PdTl2Br6 [Fm-3m] by mTASK (remark: doubtful) → hole mass (harmonic mean over directions) 1.400 m_e
ordered MgTe0.25S0.75 [Cm] by PET-OMAD-S (machine-learned potential) → bulk modulus 49 GPa
Ba2GeNAs [P21/m], (010) surface, 10.4 Å film by GGA-PBEsol → ionization potential 2.98 eV
HfZrTa2Se8 [Cm] by LDA → density of states within about 0.4 eV of the Fermi level 0.422 states/eV per atom
V7Ni6 [R-3m] by r²SCAN → lattice constant a 4.647 Å, lattice constant c 24.82 Å
Cd4HgZnS6 [P3m1], neutral vacancy on the S sublattice (VS) (site 1 of 6), 36-atom simulation cell, with respect to the elemental phases by r2SCAN+D3(BJ)-ATM → formation energy 3.21 eV
Pt3Al [I4/mcm] by TM → density of states within about 0.4 eV of the Fermi level 0.506 states/eV per atom
bismuth tantalate [P-1], S dopant on an O site (SO) (site 3 of 8), 1 out of 16 by GGA-PBEsol → theoretical widest gap near the Fermi level 2.293 eV, theoretical gap between filled and empty levels 2.293 eV [experiment: undoped BiTaO4 (P-1): band gap = 3.06 eV (powder, UV-vis diffuse reflectance)]
Na4SnSe4 [P-421c], (001) surface, 10.9 Å slab by HSE → theoretical smallest direct gap 2.617 eV
GaAl3InBP6 [Cm] by r²SCAN (remark: doubtful: the cell and its end members may not have kept one structure) → energy of mixing from GaAl4BP6 and GaIn4BP6 in the Cm structure 21.71 meV/atom
ordered Cd0.25Hg0.75Te [P-4m2], Al dopant on a Hg site (AlHg) (site 2 of 2), 1 out of 12 by LDA → substitution energy -0.04 eV
ordered Si0.5Sn0.5 [P63mc], (11-20) surface, 4.2 Å layer with hydrogen surface passivation by GGA-PBEsol → ionization potential 5.42 eV
ScIrCoSn [F-43m], (110) surface, 4.4 Å slab by HSE → spin polarisation near the Fermi level 47.89 %, largest spin moment on one atom 1.718 μB
ZrVAt6 [P-31m], neutral Zr on the At site (Zr_At), 24 atoms per supercell by rev-vdW-DF2 → net spin moment of the cell 7.996 μB, largest spin moment on one atom 2.487 μB
W3MoSe8 [P-6m2], S substituting for Se (site 4 of 4), 1 in 24 by HSE06+D3(BJ) → theoretical widest gap near the Fermi level 1.465 eV, theoretical gap between filled and empty levels 1.465 eV
NbW2MoTe8 [Pmm2], Sb dopant on a Te site (SbTe) (next to 1 Nb and 2 W), 1 out of 16 by LDA → density of states within about 0.4 eV of the Fermi level 0.390 states/eV per atom
TiVCSi [Pmm2], neutral C interstitial (C_i), 32 atoms per supercell by vdW-DF2 (remark: doubtful: the average over energy may be far from the value at the Fermi level itself, and can even change the other way) → density of states within about 0.4 eV of the Fermi level 0.602 states/eV per atom
Ti3Te2 [I4/mmm], sheet, 1 layer by r2SCAN+rVV10 → density of states within about 0.2 eV of the Fermi level 0.760 states/eV per atom
Mg2HgSe2Te [Cmc21] by r²SCAN → density 5.042 g/cm³, mean distance to the nearest neighbour 2.634 Å, lattice constant a 13.14 Å, lattice constant b 7.523 Å, lattice constant c 7.128 Å, mean distance from Hg to its 5 nearest neighbours 3.061 Å
GaAl2As2Sb [Imm2] by HSE → theoretical band gap 1.65 eV
Ir4Cu [I4/m] by HSE → bulk modulus 338 GPa
Rb2Ga2As2O [C2/m] by HSE (remark: doubtful) → hole mass (harmonic mean over directions) 0.403 m_e
GeSbTe3, free-standing 2D crystal by r²SCAN → lattice constant a 4.114 Å, height between the outermost atoms 7.272 Å
BaMgGa [P4/nmm], Si dopant on a Ga site (SiGa), 1 out of 8 by LDA → density of states within about 0.4 eV of the Fermi level 0.665 states/eV per atom